ordered BaPt3Sn0.5Ge0.5 in C2/m, No. 12 | BLYP | DOS within ~0.4 eV of EF: 0.336 states/eV per atom
NbPtSi in Pnma, No. 62 | HSE12 | DOS within ~0.4 eV of EF: 0.374 states/eV per atom
LiBa2AgP2 in P-6m2, (11-20) surface, 8.9 Å film | WC | IP: 3.10 eV
Ba3Mg2Zn in P4/mmm, No. 123, Cd_Zn, 1 in 4 | r²SCAN | substitutional energy: -0.38 eV
ceria (ceric oxide), V_O (q = 0), 48-atom cell | HSE06 | computed largest eigenvalue gap in the neighborhood of the Fermi level: 3.070 eV | computed HOMO-LUMO gap: 0.000 eV | total magnetic moment per cell: 2 μB | maximum local spin moment: 0.207 μB [experimental value: undoped CeO2 (Fm-3m): band gap 3.15 eV]
LaBrI2 in Cmcm, No. 63, isolated sheet, 2 layers | HSE06+D3 | computed Eg: 3.46 eV
ScFe4Si2 in P42/mnm, (001) surface, 5.6 Å film | r²SCAN | magnetization M: 1.35 μ_B/atom
(101)-oriented Sr2Sb2Te surface in I4/mmm, No. 139, 16.6 Å film | HISS | electron affinity (EA): 2.42 eV
CrIr4, (110)-oriented film, about 8 Å thick ({210} on the underlying cubic axes), with Au for the outermost Ir | SCAN+rVV10 | magnetization M: 0.50 μ_B/atom
YNiIn in P-62m, No. 189 | EV93 (remark: doubtful) | DOS within ~0.2 eV of EF: 0.757 states/eV per atom
Pd3Te8 in R-3, No. 148 | optPBE-vdW | DOS within ~0.4 eV of EF: 0.531 states/eV per atom
Co4PdAl5 in P4/mmm, No. 123 | PBEsol | volume: 11.8 Å3/atom
Sc2Zr3C4 in C2/m, No. 12, Hf_Zr (6-fold site), 1 in 9 | r2SCAN+SOC | DOS within ~0.4 eV of EF: 0.354 states/eV per atom
(110)-oriented MgNbCo2 surface in Fm-3m, No. 225, 10.6 Å film | r2SCAN+rVV10 | DOS within ~0.2 eV of EF: 0.625 states/eV per atom | spin polarization P close to the Fermi level: 24.13 % | maximum local spin moment: 1.339 μB
(010)-oriented chromium sesquioxide surface in Immm, No. 71, 5.8 Å film | MACE-MPA-0 (machine-learned potential) (remark: not the ground state) | E_surf: 1.29 J m⁻²
Cu3Au-type ScIr3, V_Sc (q = 0), 32-atom cell | HSE06 | DOS within ~0.4 eV of EF: 0.664 states/eV per atom
Sc5Bi in Cmmm, (010) surface, 13.9 Å film | HSE06 (remark: doubtful: it includes the strain energy of another functional's geometry) | E_surf: 1.49 J m⁻²
Zr3Ge in P1, No. 1, Zr_i (q = 0), 32-atom cell | AM05 | DOS within ~0.4 eV of EF: 0.935 states/eV per atom
Mn2CoAl in F-43m, No. 216, Ag_Mn (next to 4 Al and 4 Mn), 25% Ag | PBEsol+SOC (remark: doubtful: the moment doesn't fit the electron count, so bands are partly filled on this k-mesh) | total magnetic moment per cell: 11.04 μB | maximum local spin moment: 3.104 μB | highest atom-resolved orbital moment mL in absolute value: 0.062 μB
(100)-oriented TiTaMo3 surface in Fmm2, No. 42, 9.5 Å film | BEEF-vdW | DOS within ~0.2 eV of EF: 1.176 states/eV per atom
cadmium(II) selenide, (10-10)-oriented film, about 11 Å thick, with S for the outermost Se | HSE06@PBE | electron affinity (EA): 4.35 eV
defect stannite ZnGa2Se4 in I-42m | HSE06 | computed largest eigenvalue gap in the neighborhood of the Fermi level: 2.088 eV | computed HOMO-LUMO gap: 2.088 eV [experimental value: band gap 2.32 eV (defective stannite, single crystal, 298 K, optical absorption)]
La2RhSn4 in Amm2 | BEEF-vdW | DOS within ~0.2 eV of EF: 0.576 states/eV per atom
ordered Mg0.4Cd0.6Se0.4Te0.6 in Imm2, No. 44 | PBEsol | electron band mass: 0.11 m0
TaMo2Se6 in Cm, No. 8, isolated sheet, 2 layers | rVV10 | vacuum work function: 5.49 eV
Sb2Se2Te in R3m, No. 160 | DD-PBE0 | computed largest eigenvalue gap in the neighborhood of the Fermi level: 0.571 eV | computed HOMO-LUMO gap: 0.571 eV
SrCaF2 in R-3m, (10-10) surface, 11.8 Å film | r²SCAN | vacuum work function: 2.71 eV
Sc2CoSi2 in C2/m, No. 12, Bi_Si (next to 1 Co, 7 Sc and 1 Si), 25% Bi | HSE06 | DOS within ~0.4 eV of EF: 0.403 states/eV per atom
(110)-oriented SrSn2Te3 surface in Pmc2_1, No. 26, 12.1 Å film | r²SCAN | IP: 4.59 eV
Nb4AlGeC2 in P-6m2 | rev-vdW-DF2 (remark: doubtful: it includes the strain energy of another functional's geometry) | formation enthalpy: -0.56 eV atom⁻¹
GeSiC in P-3m1, No. 164 | PBEsol | DOS within ~0.4 eV of EF: 0.135 states/eV per atom
ScPt6Zn in P4/mmm, No. 123, Ag_Zn, 1 in 4 | r²SCAN | a-axis length: 3.948 Å | lattice constant c: 7.888 Å | mean dopant–neighbour distance over the 12 closest atoms: 2.808 Å | change in average atomic volume: 0.789 %